First-principles data

Crystal	Symmetry	System	experiment	Functional	Remark	Result
B11 ZrAg	P4/nmm, No. 129	-	volume = 19.85 Å³/atom (diffraction)	MACE-MPA-0 (machine-learned potential)	doubtful: it relaxed to a cell whose proportions differ from the given one's by over 8%	average volume per atom 20.1 Å^3/atom
rock-salt SrTe	Fm-3m	-0.8% biaxial strain in the (001) plane	-	PET-OMat-S (machine-learned potential)	-	κl,avg (300 K) 8.397 W/(m K); phonon thermal conductivity perpendicular to the c-axis at 300 K 8.778 W/(m K); c-axis component of the lattice thermal conductivity tensor at 300 K 7.634 W/(m K); average κL at 300 K (isotopically pure) 8.654 W/(m K)
ordered Si0.5Sn0.5	Imm2, No. 44	-	-	PBEsol	-	Hill shear modulus 27.65 GPa; polycrystalline Young's modulus (Hill) 71.33 GPa; Voigt-Reuss-Hill Poisson ratio ν_VRH 0.290; calculated Vickers hardness (empirical relation) 4.175 GPa; speed of sound (longitudinal, polycrystalline) 4.657 km/s; transverse sound velocity vt of the polycrystalline aggregate 2.533 km/s
L12 Ag3In	-	-	-	PBE	doubtful	DOS near EF (about ±0.2 eV) 0.295 states/eV per atom
C15 LaRh2	Fd-3m, No. 227	-	-	PET-MAD-S 1.6 (machine-learned potential)	-	Hill shear modulus 43.44 GPa; polycrystalline Young's modulus (Hill) 117.7 GPa; C11 171.3 GPa; C12 116.5 GPa; C44 59.16 GPa; Voigt-Reuss-Hill Poisson ratio ν_VRH 0.354
tetragonal SiS2	-	-	-	PBEsol	-	calculated bandgap 2.90 eV
beta-BeO	-	-	volume = 6.97 Å³/atom (diffraction)	PET-OMAD-S (machine-learned potential)	-	average volume per atom 7.1 Å^3/atom
YScIn2N4	R-3m, No. 166	-	-	PET-OMAD-S (machine-learned potential)	-	Hill shear modulus 89.10 GPa; polycrystalline Young's modulus (Hill) 228.7 GPa; C11 331.1 GPa; C12 116.6 GPa; C13 95.05 GPa; C33 310.1 GPa